Simulation summary

Formula, Space group, Case, measured, Theory, Remark, Result
ordered HgSe0.6Te0.4(010) surface, #44, t_film = 11.1 Å, -, HSE06, -, ionization potential (IP) 5.5 eV
ordered In0.25Ga0.75N, #25, "C atom occupying a N lattice site (C_N) (next to 2 Ga and 2 In), substituted fraction x = 1/16", "In0.25Ga0.75N (alloy, P63mc): band gap 2.55 eV (film, 105 nm, 295 K, optical transmission)", PBEsol, doubtful, theoretical largest eigenvalue gap in the neighborhood of the Fermi level 0.359 eV
Au6Cu5, #71, -, -, r2SCAN, -, "near-Fermi-level density of states (DOS, window half-width ≈ 0.4 eV) 0.276 states/eV per atom"
BaY2NiO5(100) surface, #71, t_film = 5.6 Å, -, r2SCAN, not the ground state, E_vac − E_CBM 1.9 eV
CuMoO4-III, #2, -, -, HSE06, not the ground state, theoretical band-gap energy 2.7 eV
Ba3In2O4S2(101) surface, #139, t_film = 12.7 Å, -, HSE06, -, ⟨dNN⟩ 2.404 Å; z_max − z_min of the slab's atomic positions 11.89 Å; shortest interatomic distance 2.109 Å
V3Co4Ga, #69, -, -, GAM, -, "near-Fermi-level density of states (DOS, window half-width ≈ 0.4 eV) 0.820 states/eV per atom; spin polarization ratio near the Fermi energy 61.81 %; highest spin magnetic moment among all atomic sites 1.303 Bohr magnetons"
2H delafossite CuAlO2, -, "Rh atom occupying a Cu lattice site (Rh_Cu), dopant: Rh, 12.5%", -, HISS, -, theoretical occupied-unoccupied gap 1.416 eV
InAl3P2As2, P3m1, "neutral As vacancy (next to 4 Al), 32-atom cell", -, vdW-DF2, doubtful, total spin moment per cell 0.425 Bohr magnetons; highest spin magnetic moment among all atomic sites 0.028 Bohr magnetons
In3Ga3SSe5, Cm, -, -, r2SCAN+D3(BJ), -, directionally averaged hole effective mass (harmonic mean) 0.318 m_e
Hf3NbS8, #164, "As atom occupying a S lattice site (As_S) (site 3 of 4), substituted fraction x = 1/24", -, r2SCAN, -, "near-Fermi-level density of states (DOS, window half-width ≈ 0.4 eV) 0.337 states/eV per atom"
RbAg3Te2, C2/m, "(110) surface, 8.7 Å film", -, HISS+SOC, -, theoretical band-gap energy 1.6 eV
Y2AgCu4Ga3, #21, -, -, TM, -, "near-Fermi-level density of states (DOS, window half-width ≈ 0.4 eV) 0.539 states/eV per atom"
LaCu2GaGe(100) surface, #129, t_film = 6.3 Å, -, HISS, -, vacuum work function 3.7 eV
CsCuCdSe2, C2/m, "neutral Cd vacancy, 30-atom cell", -, r2SCAN, -, average outward movement of the atoms coordinating the defect site -0.371 Å; largest host-atom relaxation distance 1.438 Å
tetragonal FeSi2, -, "Ir atom occupying a Si lattice site (Ir_Si), substituted fraction x = 1/16", -, r2SCAN, -, "near-Fermi-level density of states (DOS, window half-width ≈ 0.4 eV) 0.327 states/eV per atom"
ScSCl, #59, -, -, HSE06+D3, -, theoretical lowest direct band-gap energy E_dir 3.171 eV
Ca2Mg6Y, P6/mmm, "neutral Mg vacancy, 27-atom cell", -, r2SCAN, -, average outward movement of the atoms coordinating the defect site 0.003 Å; largest host-atom relaxation distance 0.093 Å
LaAuInGa2(100) surface, #44, t_film = 4.3 Å, -, N12, -, vacuum work function 3.9 eV
IrCo4Pt, P-3m1, "(11-20) surface, 7.8 Å film", -, r2SCAN, -, net magnetization 1.4 μ_B/atom
Cd5Zn3S6Te2, #160, "neutral S vacancy (V_S) (site 5 of 6), 48-atom cell, chemical potentials of the pure elements", -, HSE06, doubtful: it includes the strain energy of another functional's geometry, E_form 2.7 eV
WRu2Si, #123, -, -, r2SCAN+SOC, -, formation enthalpy -0.4 eV atom⁻¹
full-Heusler Rh2NiSn(110) surface, -, t_film = 8.6 Å, -, HSE12, doubtful: it includes the strain energy of another functional's geometry, surface energy 0.7 J/m²
MgScPt4Si2, #38, "neutral Pt vacancy (V_Pt) (site 2 of 2), supercell size: 24 atoms", -, r2SCAN+SOC, -, "near-Fermi-level density of states (DOS, window half-width ≈ 0.4 eV) 0.337 states/eV per atom"
BaNbAs, #129, "neutral Ba vacancy (V_Ba), 24-atom cell, chemical potentials of the pure elements", -, MACE-MPA-0 (machine-learned potential), -, E_form 1.5 eV
ordered Ta0.25Nb1.75O3, #146, -, -, SevenNet-l3i5+D3(BJ) (machine-learned potential), -, mixing energy relative to Nb2O3 and Ta2O3 in the R-3 structure -27.98 meV atom⁻¹
chalcopyrite CuInTe2, -, "Sr atom occupying an In lattice site (Sr_In), substituted fraction x = 1/8", undoped CuInTe2 (I-42d): band gap 1.06 eV, HSE06, -, theoretical largest eigenvalue gap in the neighborhood of the Fermi level 0.941 eV; theoretical occupied-unoccupied gap 0.000 eV
Zn2CrAl3O8, #166, -, -, SCAN+rVV10, -, highest spin magnetic moment among all atomic sites 2.842 Bohr magnetons
Ti5Se4, I4/m, "(001) surface, 6.9 Å film", -, r2SCAN, -, vacuum work function 3.8 eV
HfZrIr4Zn2, #123, -, -, BEEF-vdW, doubtful, "near-Fermi-level density of states (DOS, window half-width ≈ 0.4 eV) 0.207 states/eV per atom"
BaSrIn4O8, Pm, -, -, LDA, doubtful: it includes the strain energy of another functional's geometry, formation enthalpy -2.2 eV atom⁻¹
TaMnPt2, #123, "neutral Mn vacancy (V_Mn), supercell size: 32 atoms", -, PBEsol+DMFT, -, maximum dynamically screened moment of a d shell in the paramagnetic state 2.069 Bohr magnetons; largest unscreened (instantaneous) d-shell local moment 2.722 Bohr magnetons